Crystal; Symmetry; System; Method; Remark; Highest Γ-point phonon frequency [cm⁻¹]; expt.
Be2ZnCd3Se6; P1; -; SevenNet-0+D3(BJ) (machine-learned potential); without LO-TO splitting; 511; -
CdI2-type Se2Sn; -; -; revPBE+D3(BJ); without LO-TO splitting; 246; -
cubic perovskite F3KZn; -; ε_[001] = -2.4%, uniaxial; r2SCAN meta-GGA; without LO-TO splitting; 492; unstrained F3KZn (Pm-3m): highest zone-centre phonon 408.1 cm⁻¹ (single crystal, infrared reflectivity at room temperature)
trigonal ordered Si0.125Ge0.875; P3m1; ε_[0001] = -3%, uniaxial; DFT-LDA; without LO-TO splitting; 408; -
wurtzite CdS; -; -; DFT (PBEsol); without LO-TO splitting; 297; CdS (F-43m): highest zone-centre phonon 246 cm⁻¹ (film, 4.1 nm, 100 K, in situ resonant Raman)
tetragonal CaMnS2; I41/amd; -; DFT (PBE); without LO-TO splitting; 280; -
tetragonal LaSc; P4/mmm; (001) biaxial strain, ε∥ = +2%, ε⊥ = 0; PET-OMat-S (machine-learned potential); without LO-TO splitting; 148; -
orthorhombic Mn2SnV; Ama2; -; MACE-MPA-0 (machine-learned potential); without LO-TO splitting; 215; -